Calculated properties

Calculations on Zr₂BAs (P6₃/mmc, hexagonal) with DFT (r2SCAN) yield a shear elastic modulus of 90 GPa and a modulus of elasticity in tension of 224 GPa.
Calculations on Mg4P6N12Te (I-43m) with r²SCAN, from the elastic constants yield a longitudinal sound velocity vl (polycrystalline average) of 8.88 km s⁻¹, a vt (polycrystal) of 4.82 km s⁻¹ and a Debye temperature (TD) derived from the elastic tensor of 679 K.
With DFT (r2SCAN), we obtain for Na₃IrB (P4/nmm, tetragonal) a ⟨ε2^inter⟩ (λ = 800–2500 nm) of 3.7, a mean absorption cross section per unit volume of a small sphere in water at wavelengths from 700 to 1350 nm of 11.6 μm² per μm³ and a mean absorption cross section per unit volume of a small sphere in water at wavelengths from 400 to 700 nm of 62.4 μm² per μm³.
Calculations on RhVO4 (P43) with r²SCAN+U with the gap of HSE06, with independent particles yield an extinction coefficient k of the film at 365 nm of 1.89 and a film RI at 365 nm of 2.63.
Calculations on Zr₅Al₂AsN (C2/c, monoclinic) with DFT (r2SCAN) yield an E_compound − E_competing phases of 27 meV atom⁻¹ and an electronic density of states at the Fermi level N(EF) of 0.48 per eV per atom.
With r²SCAN+rVV10, we obtain for the (101) surface of AgZn2InTe4 (I-42m) an E_surf of 0.5 J/m^2.
Calculations on HfTaSi (Fmmm) with DFT (r2SCAN) yield a formation energy from the elements of -0.7 eV atom⁻¹.
With r²SCAN+U, we obtain for CuTi₂O₅ (C2/c, monoclinic) a phonon mean free path at 50% cumulative lattice thermal conductivity at 300 K (BTE, r2SCAN+U) of 17.3 nm and a four-phonon contribution to the total scattering rate of heat-carrying phonons at 300 K (BTE, r2SCAN+U) of 7.6 %.
Calculations on Tb4FeCr3O12 (P21/c) with r²SCAN+rVV10 (remark: 4f moments left out) yield a maximum on-site magnetic moment of 3.80 μB, a μ0M of 0.00 T and an energy by which FM order is favored over the best competing order of -89 meV per magnetic atom.
Calculations on Re₃B (R3̄c, rhombohedral) with r²SCAN, with independent particles yield an extinction coefficient k of the film at 248 nm of 3.23 and a film RI at 248 nm of 2.64.
Calculations on Cs₂CdGeSe₄ (C2/c, monoclinic) with r²SCAN+rVV10 yield an a-axis lattice thermal conductivity at 300 K (r2SCAN, phonon BTE) of 0.36 W/m-K, a lattice thermal conductivity along the b axis at 300 K (BTE, r2SCAN) of 0.33 W/m-K, a c-axis κ_lat at 300 K from first-principles Boltzmann transport (r²SCAN) of 0.27 W/m-K, a r2SCAN BTE mean free path Λ50 at 50% thermal conductivity accumulation at 300 K of 23.5 nm, an average LTC at 300 K excluding isotope scattering, from r2SCAN Boltzmann transport calculations of 0.32 W/m-K and a fractional four-phonon contribution to the inverse lifetime of heat-carrying phonons at 300 K from Boltzmann transport theory at the r2SCAN level of 19.0 %.
With r²SCAN+rVV10, we obtain for BaHfTe3 (Pnma) a magnetic moment per atom of 0.0 μB/atom.
With RPBE, we obtain for Cu₁₁CoIn₄S₁₆ (P4̄m2, tetragonal) (compare: mixture) a volume V from the Hammer–Hansen–Nørskov functional (RPBE) of 20.40 Å^3/atom, an E_form (GGA-RPBE) of -0.308 eV atom⁻¹ and a RPBE max. site moment of 1.96 μB.
Calculations on TlAgI₂ (I4/mcm, tetragonal) with r²SCAN+rVV10 yield a shear elastic modulus of 10 GPa and a modulus of elasticity in tension of 26 GPa.
With DFT (r2SCAN), we obtain for Ba₆Mn₅O₁₃ (C2, monoclinic) a calculated density of 5.76 g/cm3, an E_compound − E_competing phases of 62 meV atom⁻¹ and a cohesive energy Ec of 5.25 eV atom⁻¹.
With DFT (r2SCAN), we obtain for Co₃AlO₆ (R3̄, rhombohedral) a formation energy from the elements of -1.8 eV atom⁻¹.
Calculations on Pb2CdGeTe4 (R-3m) with hybrid DFT (HSE06) yield a calculated energy gap of 0.7 eV.
Calculations on Lu3HfPt4Sn4 (I-42m) with r²SCAN, from the elastic constants yield a longitudinal sound velocity vl (polycrystalline average) of 3.88 km s⁻¹, a vt (polycrystal) of 1.95 km s⁻¹ and a Debye temperature (TD) derived from the elastic tensor of 230 K.
As measured, MnAl2O4 (Fd-3m) has an ordered moment of 3.7 μB (spinel, for Mn, neutron diffraction). With r²SCAN+U, we obtain for MnAl2O4 spinel (Fd-3m) a maximum on-site magnetic moment of 4.01 μB, a μ0M of 0.00 T and an energy by which FM order is favored over the best competing order of -28 meV per magnetic atom.
With DFT (r2SCAN), we obtain for MgTi2WN4 (P63/mmc) a formation energy from the elements of -1.3 eV atom⁻¹.
Calculations on the (001) face of Pt₂Te₁₃ (P2₁/m, monoclinic) with r²SCAN+rVV10 yield an E_surf of 0.2 J/m^2.
With DFT-PBEsol, we obtain for Sc₃C₄ (I4/m, tetragonal) a calculated energy gap of 0.0 eV.
Measurements on ScS (Fm-3m) find an electron–phonon coupling constant of 0.61 (rocksalt, ceramic, by McMillan's formula, specific heat with McMillan formula). With linear response in PBEsol, we obtain for NaCl-type ScS an EPC constant λ of 0.73.
Experiment gives KHg2 (Imma) a volume of 30.55 Å³/atom (diffraction). With DFT (r2SCAN), we obtain for KHg2 (Imma) an atomic volume of 32 Å^3/atom.
Calculations on AgCu₂AsSe₄ (I4̄2m, tetragonal) with HSE06+D3 yield a calculated smallest direct gap of 0.69 eV, a calculated band-gap energy (incl. SOC) of 0.64 eV, a calculated density of 5.95 g/cm3 and an E_compound − E_competing phases of 6 meV atom⁻¹.
Calculations on CoNi₄Zn₂Si₈ (R3̄m, rhombohedral) with DFT (r2SCAN) yield a shear elastic modulus of 55 GPa and a modulus of elasticity in tension of 149 GPa.
Calculations on stannite Cu₂CdGeSe₄ with hybrid DFT (HSE06) yield a formation energy from the elements of -0.5 eV atom⁻¹.
Calculations on K₂(NO₃)(N₃) (Pmc2₁, orthorhombic) with hybrid DFT (HSE06) (remark: relaxed again to a volume 9% larger than its try's) yield a frequency of the most intense Raman mode above 50 cm⁻¹ calculated with HSE06 of 146 1/cm, an absolute Raman efficiency of the dominant line above 50 cm⁻¹ at the HSE06 level of 198.6 10⁻⁹ per cm and steradian, a HSE06-calculated total Raman efficiency S_tot for shifts above 50 cm⁻¹ without LO lines of 619.1 10⁻⁹ per cm and steradian, an area of the most intense Raman band as a percentage of the total spectral area (HSE06) of 32 % and a HSE06 maximum zone-center phonon frequency without the non-analytical term correction of 2175 1/cm.
Calculations on the (110) face of SiS₂ (I4̄2d, tetragonal) with DFT (r2SCAN) yield an E_surf of 0.4 J/m^2.
Calculations on RbCu₂NbTe₄ (Ama2, orthorhombic) with r²SCAN+rVV10 yield a B0 of 24 GPa.
Measurements on CoSb3 (Im-3) find a volume of 23.05 Å³/atom (diffraction). With DFT (r2SCAN), we obtain for CoSb₃ (Im3̄, cubic) an atomic volume of 23 Å^3/atom.
With r²SCAN+rVV10, we obtain for the (11-20) surface of WTe (P63/m) an E_surf of 0.2 J/m^2.